Calculated properties

CrRu3 (space group No. 221) by HSEsol => calculated bandgap energy 0.00 eV
Cs5F4Cl (space group No. 12) by HISS+SOC => calculated bandgap energy 7.18 eV
Fe3Ge (space group Pm-3m) by DFT-HSE06 => V/N 12.8 A^3/atom; vs lab value: Fe3Ge (P63/mmc): volume = 12.21 Å³/atom (diffraction)
TaMo3 (space group No. 123) by RPA@r2SCAN => formation energy -0.13 eV per atom
TlCdFCl2 (space group P21/m) by rVV10 => mean first-shell distance at the Cl site 2.691 Å
NaZn2AlSe3S (space group No. 8) by DFT-r2SCAN (remark: doubtful) => m_h* (harmonic average over directions) 0.949 m0
AgBS2 (space group No. 122) by DFT (LDA) => average electron effective mass 0.36 m0
NbPd2 (space group No. 71), -1% (100) biaxial strain by PET-OMat-S (machine-learned potential) => lowest zone-center optical phonon frequency (negative if imaginary) 131.4 cm^-1